DFT results

Within r2SCAN+rVV10, the (111) surface of nitryl fluoride (Aea2, orthorhombic) is found to have a γ_surf of 0.0 J m-2.
Mg2Ta2V2O9 (P-3c1, trigonal) was studied in r2SCAN, where its mass per unit volume equals 6.69 g cm⁻³, its energy above the convex hull of competing phases equals 57 meV/atom and its cohesion energy equals 6.44 eV atom⁻¹.
Within r2SCAN+rVV10, Ba3P (P63/mcm) is found to have an average volume per atom of 55 Å³ per atom.
CaPt3O6 (Cmmm, orthorhombic) was studied in r2SCAN, where its mass per unit volume equals 10.08 g cm⁻³, its energy above the convex hull of competing phases equals -37 meV/atom and its cohesion energy equals 4.86 eV atom⁻¹.
Within r2SCAN, Ca4HoO(BO3)3 (Cm, monoclinic) is found to have a r2SCAN-BTE phonon thermal conductivity at 300 K, maximised over all directions of 2.02 W/m·K.
Within r2SCAN, thulium (Fm-3m, cubic) is found to have an average volume per atom of 30 Å³ per atom. Experiment gives Tm (P63/mmc) a volume of 30.10 Å³/atom (diffraction).
Sr2Ru3O8 (C2/m, monoclinic) was studied in r2SCAN, where its average volume per atom equals 14 Å³ per atom.
FePdP (P-62m, hexagonal) (gap: HSE06) was studied in Meep, on r2SCAN, where its mask's best-focus shift between two pitches equals 5.3 nm and its contrast for dense lines and spaces on the mask equals 97.7 %.
strontium tellurite (P21/c, monoclinic) (no spin) was studied in r2SCAN, where its mass per unit volume equals 5.11 g cm⁻³ and its cohesion energy equals 4.59 eV atom⁻¹. In experiments on SrTeO3 (phase not stated), the density is 4.82 g/cm³.
Zr4Mo3Re3Tc2 (P-6m2, hexagonal) was studied in PBEsol, where its ΔH_f equals -0.2 eV atom⁻¹.
CaCdSi2As4 (I-4, tetragonal) was studied in r2SCAN+rVV10, where its ΔH_f equals -0.4 eV atom⁻¹.
Within r2SCAN, the (010) surface of ordered Zr0.25Ti0.75 (Pmmn, orthorhombic) is found to have a γ_surf of 2.0 J m-2.